crystal & symmetry & method & volume [Å³/atom] & measured \\
\hline
rock salt DyAs & - & DFT (PBEsol) & 23.5 & volume = 24.14 Å³/atom (diffraction) \\
Au$_2$LaSi$_2$ & I4/mmm & r2SCAN meta-GGA & 19.6 & volume = 19.15 Å³/atom (diffraction) \\
ZnLi$_2$Te$_2$ & Fdd2 & r²SCAN+rVV10 & 24.8 & - \\
V$_6$Mg$_4$Ca$_5$O$_{24}$ & I4$_1$22 & r²SCAN+U & 12.2 & - \\
IrLa$_2$Si$_3$ & P6/mmm & r2SCAN meta-GGA & 21.7 & - \\
Cu$_2$B$_2$Se$_3$S & Pmn2$_1$ & HSEsol & 15.9 & - \\
tI-Sn$_5$ZnNa$_2$ & - & r2SCAN meta-GGA & 28.4 & - \\
MgSb2 & Immm & r²SCAN+rVV10 & 25.9 & - \\